Simulation summary

ZrTiNi2Ge4 [P4mm], at 5 GPa
functional: HISS
average volume per atom: 15 A^3/atom

ordered Cd0.25Zn0.75O [#166]
functional: WC
average volume per atom: 10 A^3/atom

CuGaO2 [#12]
functional: vdW-DF-cx
average volume per atom: 11 A^3/atom
measured: CuGaO2 (R-3m): volume = 11.32 Å³/atom (diffraction)

Bi3Zn4Ba2P [#21], biaxially strained by -1.5% in the (001) plane
functional: HSE06
average volume per atom: 26 A^3/atom

strontium plumbate [#148]
functional: HISS+SOC
average volume per atom: 15 A^3/atom
measured: SrPbO3 (Pnma): volume = 14.54 Å³/atom (diffraction)

ZnRbP [#194]
functional: HSE06
average volume per atom: 27 A^3/atom

MoHfTiSi6 [#3]
functional: PBEsol
average volume per atom: 14 A^3/atom

GaAl3NAs3 [R3m]
functional: PBEsol
average volume per atom: 20 A^3/atom

CuRhYSi2 [#119]
functional: LDA
average volume per atom: 15 A^3/atom

Al2CuRh [#123]
functional: optPBE-vdW
average volume per atom: 14 A^3/atom

CdCu2SiS2Te2 [#42]
functional: HSE06
average volume per atom: 24 A^3/atom

In3HgCd2Sb3S3 [#8]
functional: r2SCAN
average volume per atom: 31 A^3/atom

CuAu-ordered In0.5Ga0.5P [#115], +0.5% uniaxial strain parallel to [001]
functional: PBEsol
average volume per atom: 23 A^3/atom

Ag2ZnSiS4 [Pc], +3% biaxial strain in the (010) plane
functional: PBEsol
average volume per atom: 21 A^3/atom

Ni5Ir [#65], biaxially strained by -0.75% in the (010) plane
functional: PBEsol
average volume per atom: 11 A^3/atom

SnCl3 [R-3]
functional: rVV10
average volume per atom: 33 A^3/atom

ScZrLa2Ge2 [#71], P = 4 GPa
functional: HSE06
average volume per atom: 24 A^3/atom

TiAs2O6F2 [#147]
functional: BEEF-vdW
average volume per atom: 15 A^3/atom

Ru2Cu2Zn3Cd [Fmmm], +1% biaxial strain in the (001) plane
functional: r2SCAN+SOC
average volume per atom: 14 A^3/atom

In2ZnSiO6 [#146]
functional: r2SCAN
average volume per atom: 11 A^3/atom

ordered Hf0.5Ti0.5Ni2 [#216]
functional: PBEsol
average volume per atom: 13 A^3/atom

ordered Mg0.6Cd0.4O [#12]
functional: HSE06
average volume per atom: 11 A^3/atom

CoCs2Cl4F2 [#139]
functional: PET-OMat-S (machine-learned potential)
average volume per atom: 28 A^3/atom

NBrCl [#2]
functional: PET-OMat-S+D3(BJ) (machine-learned potential)
average volume per atom: 28 A^3/atom